Simulation summary

When CeEuCo4Si4 (space group P4/mmm) is calculated with DFT (r2SCAN), the average volume per atom is 15 A^3/atom.
When Sr2NiF7 (space group P21/c) is calculated with r²SCAN+U, the average volume per atom is 13 A^3/atom.
We ran DFT (r2SCAN) on BaPdPt (space group Imma) and found that its average volume per atom is 21 A^3/atom.
We ran DFT (r2SCAN) on CaMgPtGa2 (space group Imm2) and found that its average volume per atom is 20 A^3/atom.
We ran r²SCAN+rVV10 on C8H7BaNO5 (space group P-1) and found that its average volume per atom is 10 A^3/atom. When it is measured, the volume is 10.49 Å³/atom (295 K, diffraction).
We ran DFT (r2SCAN) on SrMgAmRuO6 (space group Pc) and found that its average volume per atom is 12 A^3/atom.
We ran DFT (r2SCAN) on shandite-type Pd3Pb2S2 and found that its average volume per atom is 21 A^3/atom.
When C13H8N4O (space group P-1) is calculated with r²SCAN+rVV10, the average volume per atom is 10 A^3/atom.
When La5Ir2In2 (space group Cmce) is calculated with DFT (r2SCAN), the average volume per atom is 30 A^3/atom.
When ScZrFe2 (space group Fm-3m) is calculated with DFT (r2SCAN), the average volume per atom is 16 A^3/atom.
When KErP4O12 (space group P21) is calculated with DFT (r2SCAN), the average volume per atom is 13 A^3/atom. Measurements on it find a volume of 13.68 Å³/atom (diffraction).
We ran DFT (r2SCAN) on AgPtSbS3 (space group P212121) and found that its average volume per atom is 22 A^3/atom.
When Li2CaGdF8 (space group I-4) is calculated with DFT (r2SCAN), the average volume per atom is 12 A^3/atom.
We ran DFT (r2SCAN) on Ca2Rh2Al (space group C2/c) and found that its average volume per atom is 21 A^3/atom.
We ran r²SCAN+rVV10 on C8H20Br2N2 (space group P21/c) and found that its average volume per atom is 8 A^3/atom.
We ran r²SCAN+rVV10 on Ca3Y2UAs6 (space group C2/m) and found that its average volume per atom is 25 A^3/atom.
When Rb4EuBr6 (space group R-3c) is calculated with r²SCAN+rVV10, the average volume per atom is 38 A^3/atom.
When Zr5Al3N (space group P63/mcm) is calculated with DFT (r2SCAN), the average volume per atom is 18 A^3/atom.
We ran DFT (r2SCAN) on SrCaPd2Ga4 (space group Amm2) and found that its average volume per atom is 21 A^3/atom.
We ran r²SCAN+rVV10 on La6GeSb5 (space group C2/m) and found that its average volume per atom is 34 A^3/atom.
We ran DFT (r2SCAN) on K2Zr(PO4)2 (space group P-3) and found that its average volume per atom is 16 A^3/atom.
We ran DFT (r2SCAN) on Sr4CdZn (space group P4/mmm) and found that its average volume per atom is 39 A^3/atom.
When CaY2InO (space group P4/mmm) is calculated with DFT (r2SCAN), the average volume per atom is 22 A^3/atom.
When Mg4GaSn (space group C2/m) is calculated with DFT (r2SCAN), the average volume per atom is 21 A^3/atom.
When TiTa2Ir (space group Ama2) is calculated with DFT (r2SCAN), the average volume per atom is 16 A^3/atom.
We ran r²SCAN+rVV10 on Rb2(SH)Br (space group P21/m) and found that its average volume per atom is 31 A^3/atom.
When Hf2SnC (space group R-3m) is calculated with DFT (r2SCAN), the average volume per atom is 18 A^3/atom.
We ran DFT (r2SCAN) on CaPt2GaGe (space group P4/nmm) and found that its average volume per atom is 19 A^3/atom.
We ran r²SCAN+rVV10 on RbUO3I (space group P21/m) and found that its average volume per atom is 23 A^3/atom.
When MnPd2Cu (space group P4/mmm) is calculated with DFT (r2SCAN), the average volume per atom is 14 A^3/atom.
When CsS2AtO8 (space group C2/m) is calculated with DFT (r2SCAN), the average volume per atom is 19 A^3/atom.
When EuGe2 (space group Cmmm) is calculated with DFT (r2SCAN), the average volume per atom is 24 A^3/atom.